Au$_{4}$Mg$_{3}$Y$_{2}$ in P$\bar{3}$m1, No. 164 was studied in PET-OMAD-S (machine-learned potential), where its atomic volume equals 20.3 A^3/atom. TiVIn in I4mm was studied in DFT-PBEsol, where its atomic volume equals 16.7 A^3/atom. Ta4GaTe2Se2S4 in Imm2 was studied in DFT (LDA), where its atomic volume equals 21.7 A^3/atom. Within MACE-MPA-0 (machine-learned potential), GeS2 in Fdd2 is found to have an atomic volume of 29.5 A^3/atom. Experiment gives it a volume of 24.82 Å³/atom (diffraction).